Simulation summary

| compound | space group | case | functional | remark | result | experiment |
|---|---|---|---|---|---|---|
| MgCdZn2O4 | Amm2 | - | r2SCAN meta-GGA | - | lattice parameter a 3.316 Å; unit-cell edge length b 7.840 Å; cell parameter along the c axis 8.254 Å; ρ_calc 5.130 g cm⁻³; average nearest-neighbor distance ⟨dNN⟩ 1.986 Å | - |
| HfTiSi2O8 | C222 | -2.25% uniaxial strain along [010] | r2SCAN meta-GGA | - | lattice parameter a 5.203 Å; unit-cell edge length b 9.324 Å; cell parameter along the c axis 5.210 Å; ρ_calc 5.394 g cm⁻³; average nearest-neighbor distance ⟨dNN⟩ 1.805 Å; min. Hf–1NN distance 1.996 Å | - |
| low quartz (SiO2) | - | -2% biaxial strain in the (0001) plane | r2SCAN meta-GGA | - | lattice parameter a 4.821 Å; cell parameter along the c axis 5.444 Å; ρ_calc 2.731 g cm⁻³; average nearest-neighbor distance ⟨dNN⟩ 1.611 Å; min. O–1NN distance 1.611 Å; longest center-to-vertex distance in the O coordination polyhedron 1.616 Å | SiO2 (low quartz, P3121): a = 4.914, c = 5.406 Å (298 K, synthetic, containing Li and Al in solid solution); unstrained SiO2 (quartz (low), P3121): density = 2.66 g/cm³ (X-ray density) |
| C54 TiSi2 | Fddd | - | r2SCAN meta-GGA | - | lattice parameter a 4.781 Å; unit-cell edge length b 8.232 Å; cell parameter along the c axis 8.516 Å; ρ_calc 4.123 g cm⁻³; average nearest-neighbor distance ⟨dNN⟩ 2.528 Å; min. Ti–1NN distance 2.545 Å | a = 4.8, b = 8.27, c = 8.55 Å (quoted from Rosenkranz and Frommeyer, on the paper's own axes), density = 4150 kg/m³ (orthorhombic) |
| SnSi6C | P-42m | +2.4% biaxial strain in the (001) plane | r2SCAN meta-GGA | - | lattice parameter a 5.469 Å; cell parameter along the c axis 5.123 Å; ρ_calc 3.242 g cm⁻³; average nearest-neighbor distance ⟨dNN⟩ 2.185 Å; min. Sn–1NN distance 2.523 Å; longest center-to-vertex distance in the Sn coordination polyhedron 2.523 Å | - |
| ZrSn2S5Se | P3m1 | - | r2SCAN+D3(BJ) | - | lattice parameter a 3.690 Å; cell parameter along the c axis 17.88 Å; ρ_calc 4.473 g cm⁻³; average nearest-neighbor distance ⟨dNN⟩ 2.585 Å; min. Se–1NN distance 2.670 Å; longest center-to-vertex distance in the Se coordination polyhedron 2.670 Å | - |
| TiPtSi | F-43m | - | r2SCAN meta-GGA | - | lattice parameter a 5.870 Å; ρ_calc 8.900 g cm⁻³; average nearest-neighbor distance ⟨dNN⟩ 2.542 Å; avg. distance from Si to its 4 NNs 2.542 Å | - |
| MgCdSTe | Pmm2 | - | r2SCAN meta-GGA | - | lattice parameter a 4.348 Å; unit-cell edge length b 4.376 Å; cell parameter along the c axis 6.058 Å; ρ_calc 4.271 g cm⁻³; average nearest-neighbor distance ⟨dNN⟩ 2.586 Å; min. Te–1NN distance 2.761 Å | - |
| ScAl3N4 | Amm2 | - | r2SCAN meta-GGA | - | lattice parameter a 3.174 Å; unit-cell edge length b 6.389 Å; cell parameter along the c axis 9.013 Å; ρ_calc 3.306 g cm⁻³; average nearest-neighbor distance ⟨dNN⟩ 1.915 Å; min. Al–1NN distance 1.871 Å | - |
| Mg2HgZnTe4 | Pmm2 | - | r2SCAN meta-GGA | - | lattice parameter a 4.527 Å; unit-cell edge length b 9.070 Å; cell parameter along the c axis 6.395 Å; ρ_calc 5.218 g cm⁻³; average nearest-neighbor distance ⟨dNN⟩ 2.732 Å; avg. distance from Te to its 4 NNs 2.775 Å | - |
| Sc3AlO | Pm-3m | - | r2SCAN meta-GGA | - | lattice parameter a 4.381 Å; ρ_calc 3.513 g cm⁻³; average nearest-neighbor distance ⟨dNN⟩ 2.372 Å | - |
| MgAg2Cu | I4/mmm | -2.4% biaxial strain in the (110) plane | r2SCAN meta-GGA | - | lattice parameter a 4.063 Å; cell parameter along the c axis 7.571 Å; ρ_calc 8.077 g cm⁻³; average nearest-neighbor distance ⟨dNN⟩ 2.777 Å; min. Mg–1NN distance 2.777 Å; longest center-to-vertex distance in the Mg coordination polyhedron 2.943 Å | - |
| MnTe | I-4m2 | - | HSE06 hybrid DFT | - | lattice parameter a 4.528 Å; cell parameter along the c axis 6.329 Å; ρ_calc 4.672 g cm⁻³; average nearest-neighbor distance ⟨dNN⟩ 2.762 Å | MnTe (hexagonal, P63/mmc): density = 6 g/cm³ (298 K) |
| PbSi3C3Sn | Pm | +2% biaxial strain in the (001) plane | r2SCAN meta-GGA | - | lattice parameter a 6.291 Å; unit-cell edge length b 3.287 Å; cell parameter along the c axis 6.362 Å; ρ_calc 5.632 g cm⁻³; average nearest-neighbor distance ⟨dNN⟩ 2.001 Å; min. Sn–1NN distance 2.259 Å | - |
| KCN | Cc | - | DFT (PBEsol) | doubtful | lattice parameter a 7.352 Å; unit-cell edge length b 4.303 Å; cell parameter along the c axis 8.967 Å | - |
| LiAlI4 | I-4 | - | HSE06 hybrid DFT | - | lattice parameter a 6.756 Å; cell parameter along the c axis 11.43 Å; ρ_calc 3.447 g cm⁻³; average nearest-neighbor distance ⟨dNN⟩ 2.591 Å; min. I–1NN distance 2.550 Å; longest center-to-vertex distance in the I coordination polyhedron 2.796 Å | - |